DFT results

| Crystal | Symmetry | Functional | Band gap Eg neglecting spin-orbit coupling (r2SCAN) [eV] | observed |
|---|---|---|---|---|
| monoclinic Ge2 Lu2 O7 | C2/m, no. 12 | r²SCAN | 4.50 | - |
| monoclinic C4H10BN3 | P2_1/c, no. 14 | r²SCAN | 5.15 | - |
| orthorhombic Ag1 La1 Se2 Sr1 Te1 | Cmcm, no. 63 | r²SCAN | 1.67 | - |
| orthorhombic Ga1 O4 Ta1 | Pna2_1, no. 33 | r²SCAN | 3.78 | Ga1 O4 Ta1 (P2/c): band gap 4.61 eV (powder, diffuse reflectance) |
| tetragonal Ag3 Cl4 K1 | I-42m, no. 121 | r²SCAN | 1.35 | - |
| thortveitite-type Cd2As2O7 | C2/m, no. 12 | r²SCAN | 2.54 | - |
| β-GeS2 | P21/c | r²SCAN | 2.74 | GeS2 (phase not stated): band gap 3.4 eV |
| cubic Cs2 F6 K1 Tl1 | Fm-3m, no. 225 | r²SCAN | 4.59 | - |
| rhombohedral At1 B12 Cs3 H12 | R-3m, no. 166 | r²SCAN | 4.66 | - |
| tetragonal Mg1 O4 S1 | I-4, no. 82 | r²SCAN | 6.38 | - |
| monoclinic Cl3 K2 N3 O5 Os1 | P2_1/m, no. 11 | r²SCAN | 2.65 | - |
| trigonal Cl2 O6 S2 Zn1 | P-3, no. 147 | r²SCAN | 4.80 | - |
| monoclinic Br2 Cs5 H3 | C2/m, no. 12 | r²SCAN | 3.22 | - |
| cubic Br6 Ca1 Cs2 Ge1 | Fm-3m, no. 225 | r²SCAN | 3.56 | - |
| orthorhombic Cs2 P3 | Fmmm, no. 69 | r²SCAN | 1.05 | - |
| orthorhombic Cu1 Se3 Ta1 | Pnma, no. 62 | r²SCAN | 0.37 | - |